Simulation summary

We ran GGA-PBEsol on a nanosheet of In2TeSe (remark: without LO-TO splitting) and found that its highest phonon wavenumber at q = 0 (without LO–TO splitting) is 212 cm^-1.

We ran GGA-PBEsol on NaBeSb (P63/mmc) (remark: without LO-TO splitting) and found that its highest phonon wavenumber at q = 0 (without LO–TO splitting) is 534 cm^-1.

We ran GGA-PBEsol on K2CdZnAs2 (P-6m2) (remark: without LO-TO splitting) and found that its highest phonon wavenumber at q = 0 (without LO–TO splitting) is 223 cm^-1.

We ran GGA-PBE on wurtzite MgTe (P63mc) (+3% biaxial strain in the (10-10) plane, other dimensions held) (remark: without LO-TO splitting) and found that its highest phonon wavenumber at q = 0 (without LO–TO splitting) is 237 cm^-1.

When InGaPAs (R3m) (-0.75% biaxial strain in the (0001) plane) is calculated with PET-MAD-S 1.6 (machine-learned potential) (remark: without LO-TO splitting), the highest phonon wavenumber at q = 0 (without LO–TO splitting) is 320 cm^-1.

We ran GFN1-xTB (tight binding) on GeSi5 (Imm2) (at 4 GPa) (remark: without LO-TO splitting) and found that its highest phonon wavenumber at q = 0 (without LO–TO splitting) is 475 cm^-1.

We ran rigid-ion Morse (force field) on GeTi2O6 (C222) (remark: without LO-TO splitting) and found that its highest phonon wavenumber at q = 0 (without LO–TO splitting) is 1006 cm^-1.

We ran GGA-PBE on GaN (P63/mmc) (remark: without LO-TO splitting) and found that its highest phonon wavenumber at q = 0 (without LO–TO splitting) is 576 cm^-1. When GaN (F-43m) is measured, the highest zone-centre phonon is 552 cm⁻¹.

When PbSnSSe (R3m) is calculated with GGA-PBEsol (remark: without LO-TO splitting), the highest phonon wavenumber at q = 0 (without LO–TO splitting) is 185 cm^-1.

We ran PET-OMat-S (machine-learned potential) on tetragonal WSi2 (I4/mmm) (-2.25% biaxial strain in the (100) plane) (remark: without LO-TO splitting) and found that its highest phonon wavenumber at q = 0 (without LO–TO splitting) is 469 cm^-1. Experiment gives WSi2 (I4/mmm) a highest zone-centre phonon of 450 cm⁻¹ (film, Raman scattering).

When CdHgZn2S4 (P3m1) (+2% biaxial strain in the (10-10) plane, other dimensions held) is calculated with GGA-PBEsol (remark: without LO-TO splitting), the highest phonon wavenumber at q = 0 (without LO–TO splitting) is 313 cm^-1.

We ran PET-OMat-S (machine-learned potential) on BaAl2 (Fd-3m) (remark: without LO-TO splitting) and found that its highest phonon wavenumber at q = 0 (without LO–TO splitting) is 205 cm^-1.

We ran DFT-LDA on a nanosheet of Al2SeS (remark: without LO-TO splitting) and found that its highest phonon wavenumber at q = 0 (without LO–TO splitting) is 485 cm^-1.

We ran SevenNet-0 (machine-learned potential) on ScBi2RuO6 (R3) (remark: without LO-TO splitting) and found that its highest phonon wavenumber at q = 0 (without LO–TO splitting) is 586 cm^-1.

When NaCuAs (P63/mmc) is calculated with PET-MAD-S 1.6 (machine-learned potential) (remark: without LO-TO splitting), the highest phonon wavenumber at q = 0 (without LO–TO splitting) is 270 cm^-1.

When Cd2STe (P-4m2) is calculated with GGA-PBE (remark: without LO-TO splitting), the highest phonon wavenumber at q = 0 (without LO–TO splitting) is 219 cm^-1.

We ran SevenNet-l3i5+D3(BJ) (machine-learned potential) on HfPbSi2N4O2 (P1) (remark: without LO-TO splitting) and found that its highest phonon wavenumber at q = 0 (without LO–TO splitting) is 956 cm^-1.

We ran CHGNet 0.3.0 (machine-learned potential) on NaO4I (I41/a) (+1.2% uniaxial strain along [110]) (remark: without LO-TO splitting) and found that its highest phonon wavenumber at q = 0 (without LO–TO splitting) is 759 cm^-1. Measurements on unstrained NaO4I (I41/a) find a highest zone-centre phonon of 847.3 cm⁻¹ (powder, 293 K, Raman).

When ScAlN2 (P-6m2) (+4.5% shear strain between [1-100] and [0001]) is calculated with DFT-LDA (remark: without LO-TO splitting), the highest phonon wavenumber at q = 0 (without LO–TO splitting) is 686 cm^-1.

We ran PBE+D3(BJ) on Al4Se3S (P3m1) (remark: without LO-TO splitting) and found that its highest phonon wavenumber at q = 0 (without LO–TO splitting) is 471 cm^-1.

We ran PBE+D4 on MgZn2O3 (P-3m1) (at 3 GPa) (remark: without LO-TO splitting) and found that its highest phonon wavenumber at q = 0 (without LO–TO splitting) is 567 cm^-1.

We ran GGA-PBEsol on Al4PAs2Sb (Pmm2) (+3% biaxial strain in the (001) plane, other dimensions held) (remark: without LO-TO splitting) and found that its highest phonon wavenumber at q = 0 (without LO–TO splitting) is 385 cm^-1.

When FeCoPt3Ni3 (Pmm2) is calculated with PET-OMat-S (machine-learned potential) (remark: without LO-TO splitting), the highest phonon wavenumber at q = 0 (without LO–TO splitting) is 244 cm^-1.

We ran MACE-MPA-0 (machine-learned potential) on rock-salt ZrN (Fm-3m) (remark: without LO-TO splitting) and found that its highest phonon wavenumber at q = 0 (without LO–TO splitting) is 413 cm^-1.

When Ti2Ag (I4/mmm) (-1.5% uniaxial strain along [110]) is calculated with EAM (force field) (remark: without LO-TO splitting), the highest phonon wavenumber at q = 0 (without LO–TO splitting) is 242 cm^-1.

We ran GGA-PBE on SrTiO3 (P4mm) (remark: without LO-TO splitting) and found that its highest phonon wavenumber at q = 0 (without LO–TO splitting) is 542 cm^-1. Experiment gives SrTiO3 (cubic perovskite, Pm-3m) a highest zone-centre phonon of 544 cm⁻¹ (single crystal, 300 K, infrared ellipsometry).

When a sheet of GaSe is calculated with r²SCAN (remark: without LO-TO splitting), the highest phonon wavenumber at q = 0 (without LO–TO splitting) is 308 cm^-1.

We ran PW91 on a nanosheet of H2MnO2 (+1% biaxial strain in its plane) (remark: without LO-TO splitting) and found that its highest phonon wavenumber at q = 0 (without LO–TO splitting) is 3650 cm^-1.

We ran BLYP on CdZnO2 (P3m1) (remark: without LO-TO splitting) and found that its highest phonon wavenumber at q = 0 (without LO–TO splitting) is 521 cm^-1.

We ran PET-OMat-S (machine-learned potential) on CaLa4ZnSe8 (I-4) (remark: without LO-TO splitting) and found that its highest phonon wavenumber at q = 0 (without LO–TO splitting) is 192 cm^-1.

We ran MACE-MPA-0 (machine-learned potential) on La2TiBiO6 (P4/mmm) (remark: without LO-TO splitting) and found that its highest phonon wavenumber at q = 0 (without LO–TO splitting) is 681 cm^-1.

We ran GGA-PBE on Mg3ZnO4 (R-3m) (+1% uniaxial strain along [11-20], other dimensions held) (remark: without LO-TO splitting) and found that its highest phonon wavenumber at q = 0 (without LO–TO splitting) is 622 cm^-1.